Calculated properties

Compound & Symmetry & Case & experiment & Theory & Remark & Result \\
\hline
NiAs-type chromium monoantimonide & No. 194 & - & - & r2SCAN+rVV10 & - & net magnetization 1.50 μB per atom \\
filled skutterudite EuOs$_{4}$Sb$_{12}$ & - & neutral V$_\text{Sb}$ defect, 34 atoms/cell & - & GGA-PBE & - & total spin moment per cell 13.34 Bohr magnetons; largest single-site spin moment (m$_{max}$) 6.811 Bohr magnetons \\
wurtzite indium monophosphide & - & - & InP (P63mc): band gap = 1.42 eV (nanostructure, 300 K, photoluminescence) & GGA-PBE & - & calculated VBM–CBM gap 0.50 eV \\
indium monoarsenide & - & (110)-cut slab, ~11 Å thick, outermost As replaced by Sb & - & PBE0@PBE & - & calculated E$_{g}$^dir 1.552 eV \\
(100)-oriented monoclinic GaAlO$_{3}$ surface & No. 12 & slab thickness = 11.5 Å & - & SevenNet-l3i5 (machine-learned potential) & - & surface energy per unit area 0.65 J/m2 \\
willemite-II Si3N4 & I-43d & C substituting for N, 1 in 16 & - & SevenNet-l3i5 (machine-learned potential) & - & ΔE$_{sub}$ 3.17 eV \\
(0001)-oriented delta-Al$_{3}$Ni$_{2}$ surface & - & slab thickness = 9.8 Å & - & PET-OMat-S (machine-learned potential) & - & surface energy per unit area 1.66 J/m2 \\
β1-NiZn & P4/mmm & Fe substituting for Ni, 6.25% Fe & - & GGA-PBEsol & - & density of states within about 0.4 eV of the Fermi energy 0.438 states/eV per atom; spin polarisation in the vicinity of the Fermi level -17.08 %; total spin moment per cell 1.752 Bohr magnetons; largest single-site spin moment (m$_{max}$) 2.056 Bohr magnetons \\
Janus SnSSe & P3m1 & - & - & r²SCAN & - & electron band mass 0.33 m₀ \\
Cs$_{4}$SnPb$_{3}$F$_{12}$ & No. 229 & - & - & SevenNet-0 (machine-learned potential) & - & Debye temperature derived from elastic moduli 200.0 K \\
MgZn & No. 59 & - & - & WC & - & density of states within about 0.2 eV of the Fermi energy 0.308 states/eV per atom; mean Fermi speed 10.06 10⁵ m/s \\
(10$\bar{1}$0)-oriented Au$_{3}$CuSn$_{4}$ surface & No. 164 & slab thickness = 3.7 Å & - & GGA-PBEsol & - & work function Φ 4.42 eV \\
W$_{3}$MoSe$_{8}$ & No. 187 & neutral Se$_\text{W}$ defect (site 2 of 2), 36-atom supercell, referenced to the pure elements & - & r2SCAN+rVV10 & doubtful: it includes the strain energy of another functional's geometry & E$_{f}$ 5.01 eV \\
RuCo$_{5}$Ni & No. 8 & - & - & GGA-PBE & - & a-axis length 8.384 Å; unit-cell parameter b 2.529 Å; length of lattice vector c 7.543 Å; mass per unit volume 9.482 g/cm^3; average nearest-neighbor distance 2.488 Å; β (conventional cell) 95.56 degrees \\
Hf$_{2}$ZrTiN$_{4}$ & No. 10 & O$_\text{N}$ defect (next to 3 Hf, 2 Ti and 1 Zr), 25% O doping & - & r²SCAN & - & density of states within about 0.4 eV of the Fermi energy 0.338 states/eV per atom \\
gallium monosulfide & No. 186 & - & GaS (P63/mmc): band gap = 2.5 eV & PBE+D3 & - & calculated VBM–CBM gap 1.53 eV \\